{"formula": "C15 Zn2Zr", "sg": "Fd-3m, #227", "expt.": "formation enthalpy = -148 kJ/mol (298 K)", "xc": "BEEF-vdW", "enthalpy of formation [eV per atom]": -0.29}
{"formula": "hexagonal SnMn3", "sg": "P63/mmc, #194", "expt.": "volume = 15.77 Å³/atom (diffraction)", "xc": "r²SCAN+rVV10", "volume [Å3/atom]": 16.3}
{"formula": "MgBr2", "sg": "P-3m1", "expt.": "band gap = 8.2 eV", "xc": "OFR2", "calculated band gap E_g [eV]": 4.79}
{"formula": "orthorhombic Th2Cu3K3S7", "sg": "Cmcm, #63", "expt.": "optical gap = 2.49 eV (at an unstated temperature, by optical spectroscopy)", "xc": "HSE06, corrected for spin-orbit coupling", "calculated band gap E_g [eV]": 2.42}
{"formula": "roquesite (InCuS2)", "expt.": "volume = 21.22 Å³/atom (diffraction)", "xc": "r²SCANh", "volume [Å3/atom]": 21.2}
{"formula": "Zn2MoO4(SeO3)", "sg": "P21", "xc": "r²SCAN0", "calculated band gap E_g [eV]": 6.49}
{"formula": "wurtzite GaN", "expt.": "volume = 11.52 Å³/atom (diffraction)", "xc": "r²SCAN, at 300 K with vibrations", "volume [Å3/atom]": 11.5}
{"formula": "orthorhombic CdTmCsTe3", "sg": "Cmcm, #63", "expt.": "volume = 36.54 Å³/atom (293 K, diffraction)", "xc": "SCAN", "volume [Å3/atom]": 37.2}
{"formula": "Heusler GaMnRu2", "sg": "Fm-3m, #225", "xc": "LDA", "volume [Å3/atom]": 12.6}
{"formula": "monoclinic NaSb", "sg": "P21/c, #14", "case": "r2SCAN+rVV10 optimized structure", "expt.": "band gap = 0.8 eV (monoclinic, approximate)", "xc": "G0W0 from r²SCAN, plus r²SCAN's shift by spin-orbit coupling", "calculated smallest valence-to-conduction band separation at the same k-point [eV]": 1.29}
{"formula": "D022 VAl3", "sg": "I4/mmm", "expt.": "a = 3.78, c = 8.322 Å (tetragonal)", "xc": "optB86b-vdW", "unit-cell edge length a [Å]": 3.754, "lattice parameter c [Å]": 8.283}
{"formula": "RbTiO(AsO4)", "sg": "Pna21", "expt.": "volume = 14.78 Å³/atom (10 K, diffraction)", "xc": "r²SCAN+rVV10", "volume [Å3/atom]": 14.7}
{"formula": "orthorhombic FeYO3", "sg": "Pnma, #62", "xc": "PBEsol+U, on the crystal relaxed again in that", "highest phonon frequency as q → 0 including the nonanalytic term [cm-1]": 635}
{"formula": "Ba2YGaTe5", "sg": "Cmc21", "case": "on the r2SCAN+rVV10 structure", "expt.": "band gap = 1.08 eV (powder, diffuse reflectance)", "xc": "G0W0 from r²SCAN", "calculated band gap E_g [eV]": 1.48}
{"formula": "orthorhombic PtSi", "expt.": "formation enthalpy = -120 kJ/mol (298.15 K)", "xc": "optB88-vdW", "enthalpy of formation [eV per atom]": -0.59}
{"formula": "monoclinic Ti6Na2O13", "sg": "C2/m, #12", "expt.": "formation enthalpy = -6320 kJ/mol (powder, 298.15 K, hydrofluoric acid solution calorimetry)", "xc": "MS2", "enthalpy of formation [eV per atom]": -3.02}